When Li2In2GeS6 (Cc) is measured, a = 12.165, b = 7.084, c = 12.131 Å (single crystal, 296 K, single-crystal diffraction, on the paper's own axes). According to DFT-PBEsol, Li2In2GeS6 in Cc, no. 9 has a length of lattice vector a of 12.154 Å, a unit-cell parameter b of 7.092 Å, a lattice constant c of 12.123 Å and a unit-cell angle β of 110.36 °. According to optB86b-vdW, Rb3Nb2AsSe11 in Cc, no. 9 has a length of lattice vector a of 15.037 Å, a unit-cell parameter b of 13.241 Å, a lattice constant c of 9.998 Å and a unit-cell angle β of 99.32 °. Experiment gives Ba2HgS5 (Pnma) a = 12.19, b = 8.677, c = 8.371 Å (293 K, diffraction, on the paper's own axes). At the optB86b-vdW level, Ba2HgS5 in Pnma, no. 62 shows a length of lattice vector a of 12.173 Å, a unit-cell parameter b of 8.591 Å and a lattice constant c of 8.324 Å. In the lab, Zr2Ag (I4/mmm) shows a = 3.246, c = 12.004 Å (MoSi2 type). According to DFT (r2SCAN), Zr2Ag in I4/mmm, no. 139 has a length of lattice vector a of 3.260 Å and a lattice constant c of 12.018 Å. Experimentally, CePt2 (Fd-3m) has a = 7.71 Å (Cu2Mg type (C15)). According to PBE+D3, cubic Laves phase CePt2 has a length of lattice vector a of 7.678 Å. Experimentally, Mn2SiO4 (Pnma) has a = 10.6, b = 6.258, c = 4.903 Å (diffraction, on the paper's own axes). At the revPBE+D3 level, Mn2SiO4 in Pnma (remark: D3 may have made this false) shows a length of lattice vector a of 10.461 Å, a unit-cell parameter b of 6.255 Å and a lattice constant c of 4.903 Å. Experimentally, CsBi3Se5 (Pnma) has a = 22.74, b = 4.171, c = 12.472 Å (293 K, diffraction, on the paper's own axes). According to optB86b-vdW, CsBi3Se5 in Pnma, no. 62 has a length of lattice vector a of 22.550 Å, a unit-cell parameter b of 4.162 Å and a lattice constant c of 12.455 Å. In experiments on LuAg2 (I4/mmm), a = 3.628, c = 9.113 Å (MoSi2 type). At the hybrid DFT (HSE06) level, LuAg2 in I4/mmm, no. 139 shows a length of lattice vector a of 3.656 Å and a lattice constant c of 9.253 Å. Experimentally, BaCoF4 (Cmc21) has a = 4.21, b = 14.628, c = 5.852 Å (diffraction, on the paper's own axes). At the DFT-PBEsol level, BaCoF4 in Cmc2_1, no. 36 shows a length of lattice vector a of 4.160 Å, a unit-cell parameter b of 14.517 Å and a lattice constant c of 5.797 Å. In the lab, RbF (Fm-3m) shows a = 5.63 Å (NaCl structure, x-ray diffraction). At the r2SCAN+rVV10 level, rock-salt RbF in Fm-3m shows a length of lattice vector a of 5.588 Å. In experiments on TiB2 (P6/mmm), a = 3.028 Å (hexagonal). At the revPBE+D3 level, AlB2-type TiB2 in P6/mmm shows a length of lattice vector a of 2.989 Å and a lattice constant c of 3.157 Å. Experiment gives LuPO4 (I41/amd) a = 6.783, c = 5.947 Å (diffraction). According to B3LYP, xenotime-type lutetium phosphate has a length of lattice vector a of 6.867 Å and a lattice constant c of 6.000 Å.